First-principles data

| compound | symmetry | system | method | remark | result | experimental value |
|---|---|---|---|---|---|---|
| NiFeSeTe | P-6m2, hexagonal | superlattice with a 2 + 2 repeat | RPBE | doubtful: it includes the strain energy of another functional's geometry | formation energy -0.01 eV per atom | - |
| MoS2 | - | sheet, two layers, turned 180°, S over Mo | LDA | - | electron affinity 4.33 eV | - |
| BeBrCl | Pban | 2 + 2 superlattice | PBE+D3(BJ) | - | mean interatomic distance between chlorine and its 2 nearest neighbouring atoms 2.028 Å | - |
| BiSrBa3Sb | Imm2, orthorhombic | superlattice with a 1 + 1 repeat | GGA-PBEsol | - | calculated band gap 0.00 eV | - |
| CuAu-ordered GaP0.5As0.5 | - | - | GGA-PBEsol | - | hole conductivity effective mass (directional harmonic mean) 0.143 m_e; G_VRH 47.96 GPa; Young's modulus (Voigt–Reuss–Hill average) 119.1 GPa; elastic stiffness c11 149.6 GPa; elastic stiffness c12 26.84 GPa; elastic stiffness c13 54.46 GPa | - |
| tetragonal GaAgS2 | - | - | GGA-PBEsol | doubtful | c lattice constant 10.57 Å | c = 10.28 Å |
| Ni | - | - | GGA-PBE | - | magnetization M 0.62 μB/atom | saturation moment per atom 0.606 μB (at absolute zero) |
| ordered Zr0.5Ti0.5Si | Pmc21, orthorhombic | superlattice with a 4 + 4 repeat | GGA-PBE | doubtful: the average over energy may be far from the value at the Fermi level itself, and can even change the other way | D(E) averaged from about 0.4 eV below to about 0.4 eV above EF 0.376 states/eV per atom | - |
| ordered Hf0.25Zr0.75C | Cmmm, orthorhombic | - | r²SCAN | - | atomic volume 12.9 Å3/atom | - |
| PbI2 | - | sheet | r2SCAN+D3(BJ) | - | E_vac − E_VBM 6.60 eV | - |
| C15 Ir2Y | Fd-3m, cubic | - | revPBE | doubtful: it includes the strain energy of another functional's geometry | formation energy -0.77 eV per atom | formation enthalpy -178.2 kJ/mol (powder, direct synthesis calorimetry at 1473 K) |
| Ga6As4BiSb | P-4m2, tetragonal | superlattice with a 1 + 1 repeat | MACE-MPA-0 (machine-learned potential) | - | atomic volume 26.1 Å3/atom | - |
| PbSnPt3TeS | R3m, rhombohedral | superlattice with a 1 + 1 repeat | SCAN | doubtful: it includes the strain energy of another functional's geometry | formation energy -0.34 eV per atom | - |
| ordered In0.5Ga0.5P0.5As0.5 | Pm, monoclinic | superlattice with a 2 + 2 repeat | GGA-PBE | - | calculated density 4.822 g/cm³; average nearest-neighbor distance ⟨dNN⟩ 2.492 Å; lattice constant a 8.260 Å; lattice parameter b 4.125 Å; c lattice constant 11.74 Å; angle between the a and c axes of the conventional cell 90.00 degrees | - |
| BiSbSeTe2 | - | sheet, two layers, parallel, Te over Se | optB86b-vdW | doubtful | E_vac − E_VBM 5.00 eV | - |
| AuSnAl6 | P4/nmm, tetragonal | superlattice with a 2 + 2 repeat | r²SCAN | doubtful: the k-mesh, or the interpolation on it, may be too coarse | D(E) averaged from about 0.4 eV below to about 0.4 eV above EF 0.396 states/eV per atom | - |
| PdAuBi8 | C222 | - | r²SCAN | - | D(E) averaged from about 0.4 eV below to about 0.4 eV above EF 0.520 states/eV per atom | - |
| ordered ZnTe0.25S0.25Se0.5 | P3m1, trigonal | superlattice with a 3 + 3 repeat | rev-vdW-DF2 | doubtful: the gap is so narrow that the bands may be inverted | hole conductivity effective mass (directional harmonic mean) 0.239 m_e | - |
| SnCsP | P63mc, hexagonal | - | HSE06 | - | calculated band gap 0.97 eV | - |
| Al2Ni2RuCuTi2 | P4mm, tetragonal | superlattice with a 2 + 2 repeat | GGA-PBE | - | calculated density 6.606 g/cm³; average nearest-neighbor distance ⟨dNN⟩ 2.577 Å; lattice constant a 3.043 Å; c lattice constant 23.44 Å; mean interatomic distance between ruthenium and its 14 nearest neighbouring atoms 2.776 Å; mean interatomic distance between copper and its 14 nearest neighbouring atoms 2.797 Å | - |
| zinc-blende Si0.5Ge0.5 | - | - | GGA-PBE | - | formation energy 0.03 eV per atom | - |
| CuAu-ordered GaAs0.5Sb0.5 | P-4m2, tetragonal | - | GGA-PBE | - | calculated density 5.201 g/cm³; average nearest-neighbor distance ⟨dNN⟩ 2.565 Å; lattice constant a 4.235 Å; c lattice constant 5.983 Å; mean interatomic distance between arsenic and its 4 nearest neighbouring atoms 2.535 Å | - |
| ZnSnTe2 | - | sheet | HSEsol | - | calculated min. direct gap 1.733 eV | - |
| ordered Cd0.5Zn0.5S | P-4m2, tetragonal | - | GGA-PBE | - | atomic volume 22.9 Å3/atom | - |
| In3NPAs | P3m1 | - | GGA-PBE | - | lattice constant a 4.042 Å; c lattice constant 10.06 Å; calculated density 5.417 g/cm³; average nearest-neighbor distance ⟨dNN⟩ 2.397 Å; mean interatomic distance between arsenic and its 4 nearest neighbouring atoms 2.612 Å | - |
| Ga3As2Bi | I-4m2, tetragonal | - | GGA-PBE | - | calculated band gap 0.00 eV | - |
| HfTaNb2C4 | P-6m2 | 1 + 1 superlattice | MACE-MPA-0 (machine-learned potential) | - | elastic stiffness c44 108.7 GPa | - |
| NbS2 | - | sheet, two layers, parallel, S over Nb | PBE+D2 | - | calculated band gap 0.00 eV | - |
| ordered CuIn0.5Ga0.5O2 | P-6m2, hexagonal | superlattice with a 2 + 2 repeat | LDA | - | atomic volume 12.1 Å3/atom | - |
| ordered SnSe0.5S1.5 | C2, monoclinic | - | GLLB-SC | - | conduction-band effective mass 0.39 m_e | - |
| Mo4WTa | Cmme, orthorhombic | superlattice with a 2 + 2 repeat | GGA-PBEsol | - | formation energy -0.05 eV per atom | - |
| Al2PAs | R3m | - | GW (G₀W₀@PBE) | - | calculated band gap 2.06 eV | - |